trigonal SSeW [P-3m1], freestanding sheet, 2 layers by LDA => electron affinity 3.39 eV
trigonal Al3AsNP(11-20) surface [P3m1], 5.5 Å film by PBEsol => electron affinity 4.65 eV
monoclinic O5TaV(010) surface [P2_1/m], 3.7 Å film by LDA => electron affinity 5.40 eV
monoclinic In4S5Se(100) surface [C2], 19.5 Å film by vdW-DF-cx => electron affinity 5.48 eV
trigonal GeSiSn2(11-20) surface [P3m1], 6.4 Å film, hydrogen-capped by PBE => electron affinity 3.46 eV
cubic Na3SbS4 (sodium thioantimonate) [I-43m], (001)-oriented surface, 7.1 Å film by r2SCAN => electron affinity 4.00 eV
9R-ZnS [R3m], (11-20) surface, 3.8 Å film by LDA => electron affinity 3.08 eV; vs experiment: ZnS (zincblende, F-43m): electron affinity = 3.9 eV
trigonal AlGaN2(11-20) surface [P3m1], 9.4 Å film by LDA => electron affinity 3.77 eV
hexagonal Ge3Si(10-10) surface [P6_3mc], 3.4 Å film, hydrogen-capped by WC => electron affinity 2.94 eV
Tl2BiSbSe4 [C2/m], (010) surface, 10.5 Å film by HSE06 => electron affinity 4.31 eV
H2MnO2, neutral Mn vacancy in a sheet, 35-atom cell by PBEsol (remark: not the ground state) => electron affinity 2.20 eV
ScTlSe2 [R-3m], (11-20) surface, 3.9 Å film by LAK => electron affinity 3.39 eV
trigonal Ga2SiTe(11-20) surface [P3m1], 6.2 Å film by HSE06+D3(BJ) => electron affinity 4.26 eV
tetragonal germanium dioxide(110) surface, 6.3 Å film by PBEsol => electron affinity 6.37 eV
ZnO (zinc oxide), (10-10)-oriented surface, 8.5 Å film by PBE => electron affinity 4.78 eV; vs experiment: electron affinity = 4.6 eV ((10-10) face)
chalcopyrite copper indium diselenide(110) surface [I-42d], 6.1 Å film by r2SCAN => electron affinity 4.36 eV; vs experiment: CuInSe2 (I-42d): electron affinity = 4.58 eV
hexagonal ClFSr(11-20) surface [P6_3/mmc], 4.1 Å film by HSE06@PBE => electron affinity 1.63 eV
hexagonal C2SiTi(11-20) surface [P6_3mc], 4.8 Å film by optB88-vdW => electron affinity 4.32 eV
alpha-lead fluoride(010) surface, 7.7 Å film by LAK => electron affinity 1.93 eV
monoclinic GeS2Se2Sn [Pm], freestanding sheet, 2 layers by rev-vdW-DF2 (remark: doubtful) => electron affinity 5.68 eV
rock-salt MgSe [Fm-3m], (001) surface, 16.3 Å film by HSE06@PBE => electron affinity 3.04 eV
PtSeTe [P3m1], (11-20) surface, 3.9 Å film by PBEsol => electron affinity 4.06 eV
cubic diamond (carbon), (110)-oriented surface, 3.8 Å film, hydrogen-capped by HSE06@PBE => electron affinity 0.89 eV
trigonal LiSbTe2(10-10) surface [P-3m1], 14.8 Å film by optB88-vdW => electron affinity 4.37 eV
MoSeTe [P63mc], sheet, 2 layers by HSEsol (remark: doubtful) => electron affinity 3.40 eV
orthorhombic Ta2O5 (tantalum pentoxide) [Pmmn], (010)-oriented surface, 13.0 Å film by PBE => electron affinity 4.51 eV; vs experiment: Ta2O5 (phase not stated): electron affinity = 3.3 eV
monoclinic AlAs3Ga3P(010) surface [Cm], 9.9 Å film by r2SCAN => electron affinity 4.24 eV
Bi2BrCl5, freestanding sheet by PBEsol (remark: doubtful) => electron affinity 4.25 eV
P2Se3 [P21/c], sheet, 2 layers by r2SCAN+D3(BJ) => electron affinity 3.65 eV
monoclinic ZrSe2 (zirconium diselenide) [P2_1/c], (100)-oriented surface, 19.2 Å film by r2SCAN => electron affinity 5.28 eV; vs experiment: ZrSe2 (P-3m1): electron affinity = 5.02 eV ((001) face, photoemission threshold minus known band gap)
rhombohedral BiSbSeTe2 [R3m], freestanding sheet, 1 layer by HSE06 (remark: doubtful) => electron affinity 4.63 eV
As4Te3Se3, sheet by PBE+D3(BJ) (remark: doubtful) => electron affinity 3.25 eV